First-principles data

[GGA-PBEsol] TaWMo in Fmm2: calculated energy band gap = 0.00 eV
[LDA] BaSrZnMoO6 in R-3m, 2 + 2 superlattice: formation energy per atom = -2.72 eV/atom
[PBE+D3(BJ)] Cd4S2SeTe in P-4m2, tetragonal, 1 + 1 superlattice (remark: doubtful: it includes the strain energy of another functional's geometry): formation energy per atom = -0.54 eV/atom
[GGA-PBEsol] Co8PdRu in P2/m, monoclinic, 1 + 1 superlattice: ρ_calc = 10.04 g/cm^3, ⟨dNN⟩ = 2.434 Å, unit-cell parameter a = 6.157 Å, b-axis lattice constant = 2.530 Å, lattice parameter c = 7.466 Å, lattice angle β of the conventional cell = 105.2 deg
[LDA] AsBaP in P6/mmm, hexagonal, 1 + 1 superlattice (remark: doubtful: it includes the strain energy of another functional's geometry): formation energy per atom = -0.72 eV/atom
[GGA-PBE] SSeZn2 in P3m1, trigonal, 2 + 2 superlattice: calculated energy band gap = 1.78 eV
[PET-OMat-S (machine-learned potential)] Ag2Ga2SSeTe2 in P3m1, trigonal, 1 + 1 superlattice: formation energy per atom = -0.14 eV/atom
[PET-OMAD-S (machine-learned potential)] Cd2K2PSb in P3m1, trigonal: volume = 33.9 A^3/atom
[MACE-MPA-0 (machine-learned potential)] Mg4SSeTe2 in P4mm, tetragonal: volume = 23.9 A^3/atom
[rev-vdW-DF2] BiGeSbSe4, ultrathin sheet, two layers, turned 180°, Se over Se: adhesion energy between the two layers = 0.191 J/m^2
[LDA] MoNi6Sn in Pmm2, orthorhombic, 1 + 1 superlattice: calculated energy band gap = 0.00 eV
[PBE+D3(BJ)] CsNaS in P4/nmm, tetragonal: volume = 29.4 A^3/atom [experiment: volume 30.43 Å³/atom (diffraction)]
[RPBE] Cl2KRb in P4/mmm, tetragonal, 3 + 3 superlattice: volume = 32.8 A^3/atom
[MACE-MPA-0 (machine-learned potential)] Ba2O6SnTa in P4/mmm, tetragonal, 1 + 1 superlattice: bulk elastic modulus = 99 GPa
[LDA] germanium carbide, ultrathin sheet, two layers, parallel, C over C: adhesion energy between the two layers = 0.071 J/m^2
[MS2] IrPd in P-3m1, trigonal, 2 + 2 superlattice (remark: doubtful: it includes the strain energy of another functional's geometry): formation energy per atom = 0.12 eV/atom